First-principles data

With r²SCAN, we obtain for Cu6B2C3O3 in No. 25 a mean density of states in a window of roughly ±0.4 eV centred on EF of 0.319 states/eV per atom. Calculations on InGa2Al3P6 in Pm with PBEsol yield a volume per atom of 21.1 Å^3/atom. Calculations on GaAl4As5 in Imm2 with PBEsol yield a volume per atom of 22.9 Å^3/atom. Calculations on rock salt YS in No. 225 with PBEsol yield a mean density of states in a window of roughly ±0.4 eV centred on EF of 0.429 states/eV per atom. Calculations on 4H-Au in No. 194 with RPBE (remark: doubtful: the k-mesh, or the interpolation on it, may be too coarse) yield a mean density of states in a window of roughly ±0.2 eV centred on EF of 0.294 states/eV per atom. With GFN1-xTB (tight binding), we obtain for Mo3VS8 in Imm2 (+1.5% uniaxial strain along [001], other dimensions held) (remark: doubtful: it relaxed to a cell whose proportions differ from the given one's by over 8%) a mean density of states in a window of roughly ±0.4 eV centred on EF of 0.473 states/eV per atom, a strain energy of 1.566 meV atom⁻¹ and a uniaxial normal stress (compression negative) of 1.803 GPa. With PBE, we obtain for ordered Hf0.25Ti0.75O2 in No. 3 (+1.5% biaxial strain in the (001) plane) a lattice parameter along the a axis of 4.742 Å, a lattice parameter b of 5.714 Å, a c lattice constant of 4.946 Å, a calculated density of 5.577 g/cm3, an average nearest-neighbor distance of 1.908 Å and a shortest O nearest-neighbour distance of 1.868 Å. Calculations on fluorite CaF2 with WC (remark: without LO-TO splitting) yield a highest optical phonon frequency at Γ of 319 1/cm. Experimentally, it has a highest zone-centre phonon of 320 cm⁻¹ (fluorite, Raman spectroscopy). With MACE-MPA-0 (machine-learned potential), we obtain for Ag2TaNbO6 in No. 148 a GH of 69.82 GPa, a Hill-averaged Young's modulus of 183.5 GPa, a single-crystal elastic constant C11 of 267.1 GPa, a single-crystal elastic constant C12 of 100.2 GPa, a single-crystal elastic constant C13 of 123.4 GPa and a single-crystal elastic constant C33 of 250.1 GPa. Calculations on Si in No. 12 with PBE yield a bulk elastic modulus of 81 GPa. In experiments on Si (diamond, Fd-3m), the bulk modulus is 98 GPa. Calculations on WReS2Se2 in No. 6 with LDA (VWN) yield a mean density of states in a window of roughly ±0.4 eV centred on EF of 0.184 states/eV per atom. With r²SCAN, we obtain for TiTaMo2 in No. 225 a mean density of states in a window of roughly ±0.2 eV centred on EF of 1.180 states/eV per atom and an avg. Fermi velocity vF of 5.014 10⁵ m/s. Calculations on Ba2HfO4 in No. 139 (at 8 GPa) with PBEsol yield a calculated electronic band gap of 3.30 eV. With r²SCAN, we obtain for cubic SbK3 a calculated electronic band gap of 1.33 eV. When it is measured, the band gap is 1.4 eV (cubic, p-type photocathode). Calculations on ScNbO4 in No. 115 (at 4 GPa) with PET-OMat-S+D3(BJ) (machine-learned potential) yield a volume per atom of 10.5 Å^3/atom. With PBE, we obtain for Ta2NbCN2 in No. 38 a volume per atom of 11.8 Å^3/atom. Calculations on NiPt in No. 166 (+4.5% shear strain between [0001] and [11-20]) with PBEsol yield a net magnetic moment μ of 0.50 Bohr magnetons per atom. In experiments on unstrained Ni0.5Pt0.5 (alloy, Fm-3m), the saturation moment per atom is 0.22 μB (average moment per atom). With WC, we obtain for Co2AgTi in No. 187 a net magnetic moment μ of 0.25 Bohr magnetons per atom. Calculations on SrSnSe2 in No. 123 with PBE yield a relative energy vs. R-3m ordering of -38.15 meV atom⁻¹. With HSE06@PBE, we obtain for Tl2Ga2SeTe3 in No. 28 a calculated electronic band gap of 0.93 eV. Calculations on IrCu2In in R3m (at 2.5 GPa) with LAK yield a mean density of states in a window of roughly ±0.2 eV centred on EF of 0.453 states/eV per atom. With PBEsol, we obtain for TiNbGe2Si2 in C2 (+0.5% uniaxial strain along [100]) a volume per atom of 14.9 Å^3/atom. With LAK, we obtain for HfTi2Nb2N5 in R3m (remark: doubtful: it includes the strain energy of another functional's geometry) a formation energy from the elements of -1.50 eV atom⁻¹. Calculations on ordered GaTe0.5Se0.5 in No. 160 with r2SCAN+rVV10 (remark: without LO-TO splitting) yield a highest optical phonon frequency at Γ of 295 1/cm.